[WC] MnFePt2 in I-4m2: volume = 13.9 Å³ per atom
[LDA] KTaO3 in Pm-3m: volume = 12.3 Å³ per atom; vs measured: volume = 12.69 Å³/atom (298 K, diffraction)